Simulation summary

DFT-PBEsol gives CdZn2S2Se [C222] (+0.5% biaxial strain in the (001) plane) (remark: without LO-TO splitting) a highest optical phonon frequency at Γ of 308 cm-1.
DFT-HSE06 gives brookite TiO2 [Pbca] (+6.75% shear strain between [100] and [001]) (remark: without LO-TO splitting) a highest optical phonon frequency at Γ of 888 cm-1. When unstrained TiO2 (rutile, P42/mnm) is measured, the highest zone-centre phonon is 826 cm⁻¹ (Raman).
DFT-r2SCAN gives Cu2ZnSnS2Te2 [Fmm2] (at 4 GPa) (remark: without LO-TO splitting) a highest optical phonon frequency at Γ of 315 cm-1.
PET-OMAD-S+D3(BJ) (machine-learned potential) gives In5NP4 [R3m] (remark: without LO-TO splitting) a highest optical phonon frequency at Γ of 514 cm-1.
rVV10 gives AuI [C2/m] (remark: without LO-TO splitting) a highest optical phonon frequency at Γ of 163 cm-1.
DFT-PBEsol predicts that cubic perovskite CsCdCl3 (+3% biaxial strain in the (001) plane) (remark: without LO-TO splitting) has a highest optical phonon frequency at Γ of 259 cm-1.
DFT-HSE06 predicts that GeO2 [P21/c] (remark: without LO-TO splitting) has a highest optical phonon frequency at Γ of 991 cm-1. Measurements on GeO2 (rutile, P42/mnm) find a highest zone-centre phonon of 870 cm⁻¹ (single crystal, B2g, Raman).
DFT-r2SCAN gives Ga3AlPAs3 [Pmm2] (-1.5% biaxial strain in the (001) plane) (remark: without LO-TO splitting) a highest optical phonon frequency at Γ of 429 cm-1.
SevenNet-l3i5 (machine-learned potential) gives RbLiI2O6 [Pm] (remark: without LO-TO splitting) a highest optical phonon frequency at Γ of 786 cm-1.
DFT-HSE06 predicts that LaZn2P2 [I4/mmm] (remark: without LO-TO splitting) has a highest optical phonon frequency at Γ of 282 cm-1.
DFT-HSE06 predicts that Ge5Si2C [Cmm2] (at 12 GPa) (remark: without LO-TO splitting) has a highest optical phonon frequency at Γ of 698 cm-1.
r2SCAN+rVV10 gives Mo3S3Se2Te [P3m1] (remark: without LO-TO splitting) a highest optical phonon frequency at Γ of 390 cm-1.
DFT-PBEsol gives VMo2B2 [P4/mbm] (remark: without LO-TO splitting) a highest optical phonon frequency at Γ of 687 cm-1.
DFT-r2SCAN gives CaMg3H4As4 [P2] (remark: doubtful: it relaxed to a cell whose proportions differ from the given one's by over 8%; without LO-TO splitting) a highest optical phonon frequency at Γ of 2139 cm-1.
DFT-r2SCAN gives MgZn2O3 [Cmc21] (remark: without LO-TO splitting) a highest optical phonon frequency at Γ of 550 cm-1.
DFT-PBEsol predicts that Zr4MoPd [P4/mmm] (remark: without LO-TO splitting) has a highest optical phonon frequency at Γ of 215 cm-1.